Simulation summary

1. cubic PdCu4Ag in #216: RPA@r2SCAN energy of formation -0.01 eV/atom
2. InGa4P2As3 in Imm2, on the lattice of InGa4P2Sb3: HSE calculated band gap 0.35 eV
3. rhombohedral Pb3CdS2Se2 in #160: GGA-PBEsol hole mass (harmonic mean over directions) 0.251 m_e
4. rhombohedral Hg2Zn5S5Se2 in #160: mBJ calculated smallest direct gap 1.871 eV
5. NaTiS2 in P-3m1: r²SCAN volume 18.1 Å³/atom; vs measured: NaTiS2 (R-3m): volume = 17.87 Å³/atom (diffraction)
6. rhombohedral CaCdPH in #166, on the lattice of CaZnPH: MACE-MPA-0+D3(BJ) (machine-learned potential) bulk modulus 84 GPa
7. CBr4 in C2/c, at 8 GPa: LDA mean electron mass 1.67 m_e
8. cubic Ti6NiPt in #200: r²SCAN density 7.309 g/cm³, mean distance to the nearest neighbour 2.518 Å, lattice constant a 4.972 Å, mean distance from the Ti site to its 14 nearest neighbours 2.889 Å
9. orthorhombic SrCu2O3 in #59, -1% uniaxial strain along [001]: r²SCAN calculated band gap 0.00 eV
10. tetragonal CdAl2Te4 in #111: HSE calculated band gap 2.23 eV
11. trigonal CsRbCdFeH6 in #156, on the lattice of CsRbMgFeH6: rSCAN mean electron mass 1.67 m_e
12. CdGa2SiAs4 in I-42m: GGA-PBEsol elastic constant C13 52.78 GPa, elastic constant C33 98.81 GPa, elastic constant C44 48.77 GPa, Poisson's ratio (Hill average) 0.271, longitudinal speed of sound in a polycrystal 4.803 km/s, transverse speed of sound in a polycrystal 2.690 km/s
13. monoclinic MnFe2Co3 in #12: MACE-MPA-0 (machine-learned potential) volume 11.5 Å³/atom
14. MnSe in P63/mmc: LDA (remark: not the ground state) density of states within about 0.2 eV of the Fermi level 0.924 states/eV per atom, mean Fermi velocity 2.724 10⁵ m/s, spin polarisation near the Fermi level -46.49 %, largest spin moment on one atom 2.775 μB
15. rhombohedral PuGa in #166: LDA (remark: not the ground state; doubtful: it relaxed to a cell whose proportions differ from the given one's by over 8%) lowest optical phonon at the zone centre (negative if imaginary) 91.96 cm⁻¹
16. rhombohedral Y4Ti3O12 in #148: MACE-MPA-0 (machine-learned potential) (remark: without LO-TO splitting) top optical phonon 756 cm-1